[HISS] ZnSnSb2 in I-42d, tetragonal, +0.8% uniaxial deformation along [110]: theoretical bandgap energy = 0.9 eV [expt.: unstrained ZnSnSb2 (chalcopyrite, I-42d): band gap 0.4 eV (298 K)]
[HSEsol] AlGa2N3 in Cmc21, on the lattice of AlIn2N3: theoretical bandgap energy = 2.3 eV [expt.: AlGa2N3 (alloy, P63mc): band gap 4.09 eV (film, photoluminescence peak)]
[HSE06] Ba3SiSe in Imma, orthorhombic: theoretical bandgap energy = 0.6 eV
[r2SCAN] Cd4SSe2Te in R3m, rhombohedral: theoretical bandgap energy = 0.0 eV